* 3R-copper(I) ferrite: HSE06 hybrid DFT spin moment of Fe 4.06 μB; vs observed: ordered moment = 4.4 μB (for Fe, by neutron diffraction)